Calculated properties

Ga4SiS4 (space group I-4, no. 82) by DFT-r2SCAN -> E_form -0.65 eV/atom
SnP3 (tin triphosphide) (space group R-3m, no. 166) by optB86b-vdW -> E_form -0.05 eV/atom
ScAlC (space group Cmcm, no. 63) by DFT-r2SCAN -> E_form -0.60 eV/atom
BaNd2FeO5 (space group I4/mcm, no. 140) by r2SCAN+U -> E_form -3.05 eV/atom
Cs3AuO (cesium auride oxide) (space group Pm-3m, no. 221) by DFT-r2SCAN -> E_form -0.77 eV/atom
LiVCl3 (space group P63/mmc, no. 194) by DFT-PBE -> E_form -1.40 eV/atom
Cs4Ag3Au (space group P4/mmm) by DFT-r2SCAN -> E_form -0.01 eV/atom
RbBaNbO4 (space group P-3m1, no. 164) by DFT-PBE -> E_form -2.62 eV/atom
Lu7Sc5O18 (space group P21/c, no. 14) by DFT-HSE06 -> E_form -3.64 eV/atom
LiMn4GaSe6 (space group P63) by DFT-r2SCAN -> E_form -0.97 eV/atom
KLi2CuO2 (space group I4mm, no. 107) by DFT-r2SCAN -> E_form -1.42 eV/atom
Cs3HgMn2Cl9 (space group R-3m) by r2SCAN+U+rVV10 -> E_form -1.79 eV/atom
GdCoSn (space group Pnma, no. 62) by DFT-PBE -> E_form -0.47 eV/atom
Na4FeO3 (space group Cc, no. 9) by DFT-r2SCAN -> E_form -1.48 eV/atom; vs experiment: formation enthalpy -1206 kJ/mol (298 K, acid solution calorimetry)
MnNiIrAl (space group F-43m) by DFT-r2SCAN -> E_form -0.65 eV/atom
ThNF (thorium nitride fluoride) (space group Pmmn, no. 59) by DFT-HSE06 -> E_form -2.86 eV/atom
LiSrGdTe3 (space group Cmcm, no. 63) by DFT-PBE -> E_form -1.44 eV/atom
SrLa3MgAlO8 (space group Amm2, no. 38) by DFT-r2SCAN -> E_form -3.46 eV/atom
PaPtGe (space group Pnma) by DFT-r2SCAN -> E_form -0.93 eV/atom
LiPdSn2Bi2 (space group F222, no. 22) by DFT-PBE -> E_form -0.23 eV/atom
Pd3TeSe5 (space group P21) by r2SCAN+rVV10 -> E_form -0.30 eV/atom
MgXeF4 (space group P4/mmm, no. 123) by DFT-PBE -> E_form -1.81 eV/atom
MgGeO2(OH)2 (space group Fdd2) by r2SCAN+rVV10 -> E_form -1.91 eV/atom
Pt2Sn3 (space group P63/mmc) by DFT-r2SCAN -> E_form -0.51 eV/atom